First-principles data

Crystal & Space group & Case & expt. & Method & Volume [Å³ per atom] \\
\hline
Pd$_2$LaSi$_2$ & I4/mmm & - & - & PET-MAD-S 1.6 (machine-learned potential) & 18.2 \\
ordered Hf$_{0.25}$Ti$_{0.75}$Si & Pm & ε_[001] = +2.4%, uniaxial & - & DFT (PBEsol) & 15.3 \\
ordered W$_{0.25}$Mo$_{0.75}$S$_{1.25}$Se$_{0.75}$ & Pm & ε_[010] = +1%, uniaxial & - & PET-OMat-S+D3(BJ) (machine-learned potential) & 18.5 \\
Ni4N & Pm-3m & +1% biaxial strain in the (110) plane & - & DFT (PBEsol) & 10.0 \\
AgNi$_2$Pt$_6$Fe$_3$ & C2/m & - & - & SevenNet-0 (machine-learned potential) & 14.2 \\
ordered MgS$_{0.6}$Se$_{0.4}$ & Cm & - & - & PET-OMat-S (machine-learned potential) & 24.6 \\
Cu$_2$HfSrSb$_4$ & P4mm & external pressure of 2 GPa & - & DFT (PBE) & 22.8 \\
SrCa3Zn2N4 & Amm2 & -0.75% biaxial strain in the (001) plane & - & SevenNet-0 (machine-learned potential) & 17.0 \\
CrWVO6 & P-421m & -1.2% biaxial strain in the (001) plane & - & DFT (PBEsol) & 10.1 \\
ordered AgCd$_{0.5}$Hg$_{0.5}$AsS$_3$ & P1 & - & - & PET-OMat-S (machine-learned potential) & 23.6 \\
FeMg$_3$Si$_2$O$_8$ & Pmc2$_1$ & ε_[010] = +2.25%, uniaxial & - & DFT (PBEsol) & 10.6 \\
ordered Sn$_{0.5}$Si$_{0.25}$Ge$_{0.25}$SSe & C2 & - & - & DFT (PBEsol) & 26.7 \\
IrTiSi$_2$ & Pmc2$_1$ & - & - & MACE-MPA-0 (machine-learned potential) & 14.0 \\
potassium plumbite & Immm & - & - & AM05 & 23.1 \\
wurtzite MgO & P63mc & - & MgO (Fm-3m): volume = 9.35 Å³/atom (300 K, diffraction) & SevenNet-0 (machine-learned potential) & 12.2 \\
Nb3VC3Si & P3m1 & -2% uniaxial strain along [1-100] & - & r2SCAN meta-GGA & 11.9 \\
LaPd2Ge2 & I4/mmm & - & - & DFT (PBEsol) & 18.9 \\
Au2PbHfO4 & #164 & - & - & DFT (PBEsol) & 16.2 \\
Re$_2$GdB$_2$ & Fddd & - & - & PBE+U & 15.2 \\
GaBAsSb & R3m & - & - & DFT-LDA & 19.8 \\
TaLi$_5$Se$_5$ & C2/m & - & - & LAK & 22.1 \\
Al$_6$NbTi & C2/m & external pressure of 8 GPa & - & SevenNet-l3i5 (machine-learned potential) & 15.1 \\
Zr$_2$NbScF$_6$ & Amm2 & external pressure of 1.5 GPa & - & rVV10 & 14.1 \\
SnPb$_3$S$_2$Se$_2$ & Pmmm & - & - & revPBE & 28.9 \\
NbSiC$_2$ & P3m1 & - & - & DFT (PBEsol) & 12.1 \\
InGaSe2 & P4/mmm & - & - & DFT (PBE) & 23.8 \\
Mg$_2$ScSe$_3$F & P$\bar{6}$m2 & - & - & DFT (PBEsol) & 18.1 \\
HfMnF$_6$ & Fm$\bar{3}$m & - & - & DFT (PBE) & 17.7 \\
hexagonal diamond silicon & P6$_3$/mmc & -1.5% isotropic strain within the (0001) plane & unstrained Si (Fd-3m): volume = 20.02 Å³/atom (diffraction) & DFT (PBEsol) & 19.6 \\
cesium sulfide & P6$_3$/mmc & - & Cs2S (Pnma): volume = 39.93 Å³/atom (diffraction) & MACE-MPA-0 (machine-learned potential) & 39.6 \\
ordered Hf$_{0.5}$Zr$_{0.5}$O$_2$ & I4$_1$/a & - & - & DFT (PBE) & 11.4 \\
ordered In$_{0.75}$Al$_{0.125}$Ga$_{0.125}$S & Amm2 & +2.4% isotropic strain within the (010) plane & - & MACE-MPA-0 (machine-learned potential) & 27.6 \\